Computed values

With PET-OMat-S (machine-learned potential), we obtain for orthorhombic Al4 Co2 Mo1 W1 (Pmm2) (+0.5% biaxial strain in the (001) plane) (remark: not the ground state) an energy relative to the unstrained cell of 0.476 meV/atom and a mean in-plane stress, positive in tension of 1.109 GPa. Calculations on InAlS3 (Cm) (-3% uniaxial strain along [010]) with PBE+D3(BJ) yield a longest distance from In to its first shell of neighbours of 2.666 Å and a mean transverse strain of 0.585 %. With DFT (PBEsol), we obtain for Sc2InBiO6 (Cm) a density of 6.724 g/cm³, a mean distance to the nearest neighbour of 2.099 Å, a lattice constant a of 12.78 Å, a lattice constant b of 3.284 Å, a lattice constant c of 6.778 Å and a β of the conventional cell of 117.7 °. Calculations on monoclinic Cd1 Mg2 Se8 Sn5 (Pm) (+2.4% biaxial strain in the (001) plane, other dimensions held) with rev-vdW-DF2 yield a mean distance to the nearest neighbour of 2.704 Å, a shortest distance from Cd to its first shell of neighbours of 2.610 Å and a longest distance from Cd to its first shell of neighbours of 2.760 Å. With PET-OMAD-S (machine-learned potential), we obtain for cubic strontium titanate (Pm3̄m) (+0.8% uniaxial strain along [111]) an energy relative to the unstrained cell of 0.632 meV/atom and a uniaxial stress, positive in tension of 2.147 GPa. With DFT (PBEsol), we obtain for Os (P63/mmc) (+1.5% biaxial strain in the (0001) plane) a density of states within about 0.2 eV of the Fermi level of 0.584 states/eV per atom, a mean Fermi velocity of 7.787 10⁵ m/s, an energy relative to the unstrained cell of 16.91 meV/atom and a mean in-plane stress, positive in tension of 12.42 GPa. With PBE+D3(BJ), we obtain for In2Ga2SSe3 (P3m1) (-2% biaxial strain in the (0001) plane) a lowest optical phonon at the zone centre (negative if imaginary) of 19.17 cm⁻¹. With revTPSS, we obtain for tetragonal Ag1 H8 Li3 N4 (I4̄) (remark: doubtful) a hole mass (harmonic mean over directions) of 2.551 m_e. Calculations on tetragonal strontium zirconate (P4mm) with DFT (PBEsol) yield a volume of 14.2 Å³ per atom. In experiments on SrZrO3 (Pnma), the volume is 13.79 Å³/atom (diffraction). With HSE06@PBE, we obtain for Cs2ZnS2 (Ibam) (+4.5% biaxial strain in the (001) plane, other dimensions held) a calculated smallest direct gap of 3.810 eV. With SevenNet-l3i5 (machine-learned potential), we obtain for tetragonal Co6 Nb1 V1 (P4/mmm) an energy of formation of -0.21 eV per atom. With DFT (PBEsol), we obtain for orthorhombic Nb1 Si2 Ti1 (Pmm2) a lattice constant a of 3.525 Å, a lattice constant b of 3.772 Å, a lattice constant c of 4.463 Å, a density of 5.512 g/cm³ and a mean distance to the nearest neighbour of 2.586 Å. Calculations on Hf3NbO8 (P-4m2) (+2% biaxial strain in the (001) plane) with DFT (r2SCAN) yield a calculated band gap of 0.00 eV. With DFT (PBE), we obtain for rhombohedral Ga1 In3 O6 (R3) (remark: doubtful) a static permittivity of 14.8. With HSE06+D3(BJ), we obtain for a two-dimensional (2D) nanosheet of Ga2 S1 Se1 Te2 Tl2 (remark: doubtful) an ionization potential of 5.55 eV. Calculations on tetragonal Bi2 Br1 I1 O2 (P4mm) with PBE+D3(BJ) yield a static permittivity of 42.3. Calculations on rhombohedral Ag1 As1 Br1 Ni1 (R3m) with DFT (PBE) yield an energy of formation of -0.08 eV per atom. Calculations on A15 Zr₃Au (Pm3̄n) (-2% biaxial strain in the (110) plane) with PET-OMat-S (machine-learned potential) yield an energy relative to the unstrained cell of 10.30 meV/atom and a mean in-plane stress, positive in tension of -3.993 GPa. Calculations on monoclinic S3 Se5 W4 (Cm) (+0.75% biaxial strain in the (100) plane) with CHGNet 0.3.0+D3(BJ) (machine-learned potential) yield an energy relative to the unstrained cell of 1.300 meV/atom and a mean in-plane stress, positive in tension of 1.593 GPa. Calculations on rhombohedral C4 Hf3 N1 Zr2 (R3m) with SevenNet-l3i5 (machine-learned potential) yield a volume of 12.7 Å³ per atom. With PBE+D3(BJ), we obtain for orthorhombic Nb1 S8 Ta1 W2 (Pmm2) a volume of 18.0 Å³ per atom. With PBE0, we obtain for monoclinic Si1 Sn1 (Cm) (+1% biaxial strain in the (001) plane) a calculated band gap of 1.11 eV. Calculations on rhombohedral As3 B4 In3 Sb4 (R3m) with PET-OMAD-S (machine-learned potential) (remark: without LO-TO splitting) yield a top optical phonon of 609 cm⁻¹. With DFT (PBE), we obtain for a sheet of TiSnSe4 (+1% biaxial strain in its plane) an energy relative to the unstrained cell of 1.800 meV/atom and a mean in-plane stress, positive in tension of 0.698 N/m.